r2SCAN meta-GGA predicts that KMoSbO5 (space group P2_1/c, no. 14) (remark: without LO-TO splitting) has an ω_max(Γ) of 947 cm^-1.

r2SCAN meta-GGA predicts that URuGa (space group P-62m, no. 189) (remark: without LO-TO splitting) has an ω_max(Γ) of 241 cm^-1.

r²SCAN+U predicts that BaYCuFeO5 (space group P4mm) (remark: without LO-TO splitting) has an ω_max(Γ) of 630 cm^-1. Measurements on BaYCuFeO5 (alloy, P4/mmm) find a highest zone-centre phonon of 675 cm⁻¹ (300 K, Raman).

r²SCAN+rVV10 gives Sr2Se3 (space group C2/c) (remark: without LO-TO splitting) an ω_max(Γ) of 217 cm^-1.

r²SCAN+U predicts that Ba2NbVO6 (space group I4/mmm, no. 139) (remark: without LO-TO splitting) has an ω_max(Γ) of 759 cm^-1.

r²SCAN+rVV10 gives CuGaTeSe (space group I2_12_12_1, no. 24) (remark: without LO-TO splitting) an ω_max(Γ) of 227 cm^-1.

r²SCAN+rVV10 gives KBa4Bi3O (space group I4/mcm, no. 140) (remark: without LO-TO splitting) an ω_max(Γ) of 293 cm^-1.

r2SCAN meta-GGA gives MgTa2O6 (space group Pbcn) (remark: without LO-TO splitting) an ω_max(Γ) of 912 cm^-1.